Computed values

PBE run on tetragonal BaTiO3 (P4mm), -4.5% uniaxial strain along [001] finished: calculated band gap = 1.75 eV [measured: unstrained BaTiO3 (tetragonal, P4mm): band gap 3.3 eV]
PBE0@PBE run on MgZnO2 (P-4m2) finished: calculated band gap = 4.47 eV [measured: MgZnO2 (alloy, P63mc): band gap 4.5 eV (film)]
PW91 run on Cu3InO2 (R-3m, #166), +1.2% (0001) biaxial strain finished: calculated band gap = 0.00 eV
r²SCAN run on ordered Hf0.5Zr0.5NbO4 (Amm2, #38), +2% (001) biaxial strain finished: calculated band gap = 0.00 eV